GGA-PBE gives cubic K₂TaSbO₆ (space group #225) a shear modulus (Hill average) of 113.6 GPa, a Young's modulus (Hill average) of 273.7 GPa, an elastic constant C11 of 344.1 GPa, an elastic constant C12 of 59.60 GPa and an elastic constant C44 of 97.70 GPa.
WC predicts that orthorhombic dilithium cuprate (space group #71) (remark: doubtful: a missing or small moment may come from starting with too little spin, or none) has a density of states within about 0.2 eV of the Fermi level of 0.654 states/eV per atom and a largest spin moment on one atom of 0.000 μB. Measurements on it find an ordered moment of 0.96 μB (for Cu, with the whole moment ascribed to copper, at 1.5 K, by neutron diffraction, on a powder).
GGA-PBEsol predicts that rhombohedral ZrMoN₂ (space group #166) has a lattice constant a of 3.159 Å, a lattice constant c of 14.95 Å, a density of 8.294 g/cm³ and a mean distance to the nearest neighbour of 2.203 Å.
GGA-PBE predicts that rhombohedral Fe₂Co₄InSi (space group #166) (+3% biaxial strain in the (0001) plane) has a strain normal to the (0001) plane of -2.046 %.
GGA-PBE predicts that wurtzite AlN (space group P63mc) (+1.6% uniaxial strain along [11-20]) has a mean electronic relative permittivity of 4.538. Measurements on unstrained AlN (P63mc) find an electronic permittivity of 4.6.
PET-MAD-S 1.6 (machine-learned potential) predicts that rhombohedral Ga₃Al₂As₄Sb (space group #160) (-0.8% biaxial strain in the (0001) plane) has an energy relative to the unstrained cell of 1.380 meV/atom and a mean in-plane stress, positive in tension of -1.146 GPa.
PET-OMAD-S (machine-learned potential) gives rhombohedral GaBAsSb (space group #160) a bulk modulus of 79 GPa.
HSE gives muriate of potash (at 4 GPa) a calculated smallest direct gap of 7.034 eV. Experimentally, KCl (Fm-3m) at ambient pressure has a band gap of 8.4 eV (direct).
GGA-PBEsol predicts that tetragonal MnFeCo₂ (space group #123) has a density of 8.544 g/cm³, a mean distance to the nearest neighbour of 2.435 Å, a lattice constant a of 3.980 Å, a lattice constant c of 2.806 Å and a mean distance from the Mn site to its 8 nearest neighbours of 2.435 Å.
LDA gives trigonal SnGe₃ (space group #156) (+1.6% biaxial strain in the (0001) plane) a density of states within about 0.2 eV of the Fermi level of 0.063 states/eV per atom, an energy relative to the unstrained cell of 5.693 meV/atom and a mean in-plane stress, positive in tension of 2.286 GPa.
GGA-PBE predicts that rhombohedral Ir₆Pt (space group #166) (-0.5% uniaxial strain along [0001]) has a lattice constant a of 2.748 Å, a lattice constant c of 46.85 Å, a density of 21.92 g/cm³, a mean distance to the nearest neighbour of 2.715 Å, a shortest distance from Pt to its first shell of neighbours of 2.748 Å and a longest distance from Pt to its first shell of neighbours of 2.786 Å.
GGA-PBE predicts that orthorhombic PbSnSTe (space group #25) (+1.5% biaxial strain in the (001) plane) has an energy relative to the unstrained cell of 3.240 meV/atom and a mean in-plane stress, positive in tension of 1.074 GPa.